PBEsol gives TaMoSi2C4 (P3m1) an E_f of 0.14 eV atom⁻¹.
MACE-MPA-0 (machine-learned potential) predicts that Pb3CdSSe3 (Cm) has an E_f of -0.53 eV atom⁻¹.
PBEsol predicts that Ga2Si2S7 (C2/m) has an E_f of -0.42 eV atom⁻¹.
PET-OMat-S (machine-learned potential) gives V12W2SiGe (Fm-3) (remark: without LO-TO splitting) a top zone-centre optical mode of 334 1/cm.
PBEsol predicts that W8Co (I4/mmm) has a volume per atom of 15.2 Å^3/atom.
AK13 gives Cu3NbS4 (I-42m) (on the lattice of Cu3NbSe4) a calculated electronic band gap of 0.39 eV.
rev-vdW-DF2 gives a two-dimensional crystal of AlSe (+1% biaxial strain in its plane) a calculated electronic band gap of 2.02 eV.
r²SCAN gives D0a NbNi3 a density of states within about 0.2 eV of the Fermi energy of 0.622 states/eV per atom.
r2SCAN+D3(BJ) predicts that C2H4Sb4 (P21/c) has an E_f of 0.70 eV atom⁻¹.
r²SCAN gives a sheet of Mo2S2SeTe (remark: doubtful: two programs disagree under PBEsol) a freestanding-film absorptance A(589 nm) of 8.750 % and a freestanding-film absorptance A(193 nm) of 12.90 %.
r²SCAN predicts that Sr2Pt3Sb4 (P-4m2) has an E_f of -0.78 eV atom⁻¹.
HSE06 predicts that WCo4Pd4 (Cm) has a density of states within about 0.2 eV of the Fermi energy of 0.369 states/eV per atom, a near-E_F spin polarization of -16.63 % and a largest atomic spin magnetic moment of 2.207 Bohr magnetons.
r²SCAN predicts that Au2Cr2O7 (C2/m) has a volume per atom of 14.9 Å^3/atom.
EAM (force field) predicts that Cu7PtAu (Imm2) has a volume per atom of 12.5 Å^3/atom.
AM05 gives IrCoPbO6 (P-31m) a net spin moment of 0.04 μB/atom.
rVV10 gives In4SSeTe4 (Cm) a volume per atom of 30.2 Å^3/atom.
AM05 predicts that RbCl2 (I4/mmm) (-1.5% biaxial strain in the (110) plane) has a calculated smallest valence-to-conduction band gap at the same k-point of 2.412 eV.
MS-PBEl gives Sc3RhGaAl2SnGe (Ima2) (remark: doubtful: it includes the strain energy of another functional's geometry) an E_f of -0.80 eV atom⁻¹.
HSE06 gives CrAu2 (I4/mmm) (+1.2% uniaxial strain along [001]) a density of states within about 0.4 eV of the Fermi energy of 0.268 states/eV per atom and a largest atomic spin magnetic moment of 3.925 Bohr magnetons.
PBEsol+D3(BJ) predicts that Sn4S5Te3 (P3m1) (-1% uniaxial strain along [1-100]) has a density of states within about 0.4 eV of the Fermi energy of 0.289 states/eV per atom.
MACE-MPA-0 (machine-learned potential) gives Nb2V2C3 (C2/m) a Hill-averaged shear modulus G_H of 136.2 GPa, a Young's modulus (Voigt–Reuss–Hill average) of 345.4 GPa, a Poisson's ratio (Voigt–Reuss–Hill average) of 0.268, a polycrystalline P-wave velocity of 8.000 km/s, a transverse sound velocity v_t of the polycrystalline aggregate of 4.504 km/s and an elastic Debye temperature θ_D of 662.1 K.
vdW-DF3-opt1 gives C4H8N2O3 (P21) a calculated electronic band gap of 4.27 eV. When C4H8N2O3 (P21) is measured, the optical gap is 4.95 eV (powder, 300 K, optical absorption onset).
rMS-RPBEl gives Cd3Al2P4 (C2/c) a volume per atom of 22.6 Å^3/atom.
PBEsol predicts that CaBiSe2F (P4/nmm) has an average electron effective mass of 0.15 m0.